DFT results

A Mo-on-Ta substitution in half-Heusler TaCoSn (1 in 8) was studied in r2SCAN, where its energy of substitution equals 1.6 eV. Ba2FeBiO6 [Fm-3m] was studied in r2SCAN (remark: not the ground state), where its lattice parameter a equals 8.286 Å, its ρ equals 7.420 g/cm^3, its mean NN distance equals 2.140 Å and its minimum atomic pair distance r$_{min}$ equals 1.899 Å. Within HSE06, the (11-20) surface of BeZn3S2Se2 [R3m] (9.5 Å film) is found to have an E$_{vac}$ − E$_{VBM}$ of 6.5 eV. BeCdHgS$_3$(11$\bar{2}$0) [P3m1] (5.8 Å film) was studied in HSE06, where its electron affinity equals 3.7 eV. Within WC, TiMo$_2$NbC$_4$(010) [C2/m] (7.7 Å film) is found to have an average DOS within approximately ±0.2 eV of the Fermi level of 0.571 states/eV per atom. Within HSE06, Cs$_2$AlF$_5$ [P4/mmm] is found to have an atomic volume of 21 Å³/atom. In the lab, Cs2AlF5 (Pmn21) shows a volume of 19.29 Å³/atom (295 K, diffraction). Ni$_2$AgAl$_3$(11$\bar{2}$0) [P3m1] (6.9 Å film) was studied in LDA (remark: doubtful), where its average DOS within approximately ±0.2 eV of the Fermi level equals 0.525 states/eV per atom. Within optB86b-vdW, the (10-10) surface of Sc3RhAl3Sn2 [P-62m] (12.0 Å film) is found to have a work function of 3.8 eV. Within HSE06, the (11-20) surface of Mn4AuC2As [P-6m2] (7.4 Å film) is found to have an average DOS within approximately ±0.2 eV of the Fermi level of 0.281 states/eV per atom, a spin polarization P close to the Fermi level of 2.27 % and a highest spin magnetic moment among all atomic sites of 3.762 Bohr magnetons. A Ti-on-Ca substitution in powellite (CaMoO$_4$) (1 in 4) was studied in r2SCAN, where its calculated largest spacing between adjacent energy levels near the Fermi level equals 2.804 eV and its calculated E$_{LUMO}$ − E$_{HOMO}$ equals 0.000 eV. Experiment gives undoped CaMoO4 (I41/a) a band gap of 4.76 eV (single crystal, optical absorption edge). AgZn$_2$Ga [R3m] was studied in PBEsol, where its compression modulus equals 89 GPa. Within B3PW91, Mg$_6$TiO$_8$ [Fm$\bar{3}$m] is found to have a calculated largest spacing between adjacent energy levels near the Fermi level of 5.651 eV and a calculated E$_{LUMO}$ − E$_{HOMO}$ of 5.651 eV.